DFT results

Li2TiSe3 (space group Imm2, orthorhombic) by DFT (PBEsol) (remark: without LO-TO splitting) => highest-frequency Γ mode without LO–TO splitting 372 cm⁻¹
BN (space group F-43m) by SevenNet-l3i5 (machine-learned potential) (remark: without LO-TO splitting) => highest-frequency Γ mode without LO–TO splitting 801 cm⁻¹ [observed: highest zone-centre phonon = 1055 cm⁻¹ (zinc blende, UV Raman)]
zircon-type LuVO4 (space group I41/amd), at 6 GPa by DFT (r2SCAN) (remark: without LO-TO splitting) => highest-frequency Γ mode without LO–TO splitting 955 cm⁻¹ [observed: LuVO4 (I41/amd) at ambient pressure: highest zone-centre phonon = 901 cm⁻¹ (Raman)]
ceria (CeO2) (space group Fm-3m), +1.5% biaxial strain in the (111) plane by optPBE-vdW (remark: without LO-TO splitting) => highest-frequency Γ mode without LO–TO splitting 412 cm⁻¹ [observed: unstrained CeO2 (cubic fluorite, Fm-3m): highest zone-centre phonon = 462 cm⁻¹ (powder, Raman spectroscopy)]
In2SSe2 (space group R-3m, rhombohedral) by HSE06+D3 (remark: without LO-TO splitting) => highest-frequency Γ mode without LO–TO splitting 239 cm⁻¹
VSbO5 (space group C2/c, monoclinic) by PET-OMAD-S (machine-learned potential) (remark: without LO-TO splitting) => highest-frequency Γ mode without LO–TO splitting 919 cm⁻¹
IrPtSn4 (space group P4/mmm, tetragonal) by DFT (PBEsol) (remark: without LO-TO splitting) => highest-frequency Γ mode without LO–TO splitting 183 cm⁻¹
Mg3NBi (space group Pm-3m), at 15 GPa by DFT (PBEsol) (remark: without LO-TO splitting) => highest-frequency Γ mode without LO–TO splitting 562 cm⁻¹
ordered In0.75Al0.25Sb (space group Pm, monoclinic) by MACE-MPA-0 (machine-learned potential) (remark: without LO-TO splitting) => highest-frequency Γ mode without LO–TO splitting 287 cm⁻¹
V2Os (space group P-3m1), on the lattice of Nb2Os by DFT (r2SCAN) (remark: without LO-TO splitting) => highest-frequency Γ mode without LO–TO splitting 216 cm⁻¹
inverse Heusler Mn2RuSn (space group F-43m, cubic) by DFT (r2SCAN) (remark: without LO-TO splitting) => highest-frequency Γ mode without LO–TO splitting 238 cm⁻¹
HfNb2N (space group P4/nmm, tetragonal), (001) in-plane biaxial strain of +3% by DFT (r2SCAN) (remark: without LO-TO splitting) => highest-frequency Γ mode without LO–TO splitting 577 cm⁻¹